compound & symmetry & case & functional & remark & result & observed \\
\hline
YWN$_3$ & P2$_1$/m, No. 11 & - & DFT (PBEsol) & - & unit-cell parameter a 5.684 Å; cell parameter along the b axis 3.605 Å; lattice parameter c 7.892 Å; ρ 6.795 g/cm^3; mean NN distance 1.960 Å; β (conventional cell) 108.0 ° & - \\
In3SbSe2 & I4/mmm & - & MACE-MPA-0 (machine-learned potential) & - & frequency of the lowest Γ-point optical mode (negative values denote imaginary frequencies) 20.50 1/cm & - \\
Ba$_2$Pt$_3$ & R-3m, No. 166 & - & HSE06 hybrid DFT & - & volume 28.5 A^3/atom & - \\
Ba2I3Br & P-4m2 & - & r²SCAN+D3(BJ) & - & calculated E$_{gap}$ 4.07 eV & - \\
Mg$_3$Ca & Fm-3m, No. 225 & - & MACE-MPA-0 (machine-learned potential) & - & formation enthalpy -0.05 eV per atom & - \\
Ca$_2$RhAuN & P4/mmm, No. 123 & - & r2SCAN meta-GGA & - & bulk resistivity at room temperature 7.3 μΩ-cm & - \\
TiPtGe & P-6m2, No. 187 & - & DFT (PBEsol) & - & electronic DOS in a window of about ±0.2 eV centered on the Fermi energy 0.480 states/eV per atom; Fermi velocity averaged over the Fermi surface 2.882 10⁵ m/s; G$_{VRH}$ 70.96 GPa; aggregate Young's modulus Y (VRH) 188.9 GPa; C11 321.1 GPa; C12 203.8 GPa & - \\
RbLuO$_2$ & P6$_3$/mmc, No. 194 & - & B3LYP & - & calculated direct band gap 5.537 eV & - \\
CdO (cadmium oxide) & I4/m, No. 87 & uniaxial strain ∥ [100]: +3.6%, transverse dimensions constant & DFT (PBEsol) & without LO-TO splitting & maximum zone-center phonon frequency (no LO-TO splitting) 508 1/cm & unstrained CdO (rocksalt, Fm-3m): highest zone-centre phonon = 262 cm⁻¹ (infrared measurements) \\
NaAlHfO$_4$ & I-4, No. 82 & - & r2SCAN meta-GGA & without LO-TO splitting & maximum zone-center phonon frequency (no LO-TO splitting) 853 1/cm & - \\
SrGaN & P4/nmm & -3% uniaxial strain along [100] & r2SCAN meta-GGA & - & lattice parameter c 7.766 Å; ρ 5.165 g/cm^3; mean NN distance 2.105 Å; shortest bond length from N to its first coordination sphere 1.841 Å; maximum distance from N to its first-shell neighbors 1.841 Å; average strain perpendicular to the loading direction 0.629 % & - \\
Ca$_2$LaAgF$_8$ & I4/mmm, No. 139 & - & r²SCAN+D4 & without LO-TO splitting & maximum zone-center phonon frequency (no LO-TO splitting) 424 1/cm & - \\